Calculated properties

According to r²SCAN+rVV10, SnBeSeTe [P63mc] has a hole effective mass (harmonic mean over directions) of 0.364 m₀. At the PBEsol level, ordered In0.2Ga0.8Bi [I-4m2, #119] shows a lowest Γ-point phonon frequency excluding acoustic modes (imaginary reported as negative) of 22.83 cm-1. According to HSE06, Cu2ZnSiS4 [Pmn21] (+0.75% uniaxial strain along [001]) has a calculated VBM–CBM gap of 2.70 eV. In experiments on unstrained Cu2ZnSiS4 (orthorhombic, wurtzite-derived, Pmn21), the band gap is 3.04 eV. According to r²SCAN-L, Al1 P1 S1 Se3 [P1, #1] has an average volume per atom of 25.5 Å3/atom. At the r²SCAN level, Mn1 Ni1 [R-3m, #166] shows a lowest Γ-point phonon frequency excluding acoustic modes (imaginary reported as negative) of 86.40 cm-1. According to DD-RSH-CAM, SiCl4 [I-42m] has a calculated smallest direct gap of 10.25 eV. According to SevenNet-l3i5 (machine-learned potential), Ag1 Ni1 Y1 Zn1 [R3m, #160] has an enthalpy of formation of -0.31 eV per atom. According to PET-OMat-S (machine-learned potential), Ag1 Ca3 In2 [P4/mmm, #123] has an average volume per atom of 27.8 Å3/atom. At the r²SCAN level, As1 Ba1 H1 Zn1 [P4/nmm, #129] shows an average volume per atom of 21.3 Å3/atom. According to r²SCAN, Ag2GeCdCl6 [R3] has a lowest Γ-point phonon frequency excluding acoustic modes (imaginary reported as negative) of 34.69 cm-1. According to r²SCAN+D3(BJ)-ATM, Al1 Si2 Y2 [Immm, #71] has an average volume per atom of 20.1 Å3/atom. When it is measured, the volume is 20.17 Å³/atom (diffraction). At the r²SCAN level, Au1 Ca2 Pd1 [Amm2, #38] shows an average DOS within approximately ±0.2 eV of the Fermi level of 0.386 states/eV per atom, an avg. Fermi velocity vF of 5.889 10⁵ m/s, a Drude ħω_p (rms average over x, y and z) of 4.307 eV and a product of resistivity and electron mean free path, averaged over directions of 19.30 10⁻¹⁶ Ω m². At the WC level, TaRhCo [P63/mmc] (-1.5% biaxial strain in the (0001) plane) shows an average DOS within approximately ±0.2 eV of the Fermi level of 0.891 states/eV per atom. At the r²SCAN level, B2 RuAl [Pm-3m] (-4.5% uniaxial strain along [111], other dimensions held) shows an in-plane ρλ product of 5.495 10⁻¹⁶ Ω m², a ρ × λ parallel to the c axis of 5.446 10⁻¹⁶ Ω m², a strain energy of 39.02 meV atom⁻¹ and a σ (uniaxial, tension positive) of -22.60 GPa. According to PBEsol, CaSO2 [Aea2] has a B0 of 66 GPa. At the LDA+SOC level, ordered MgS0.25Se0.75 [Amm2, #38] shows an average volume per atom of 24.4 Å3/atom.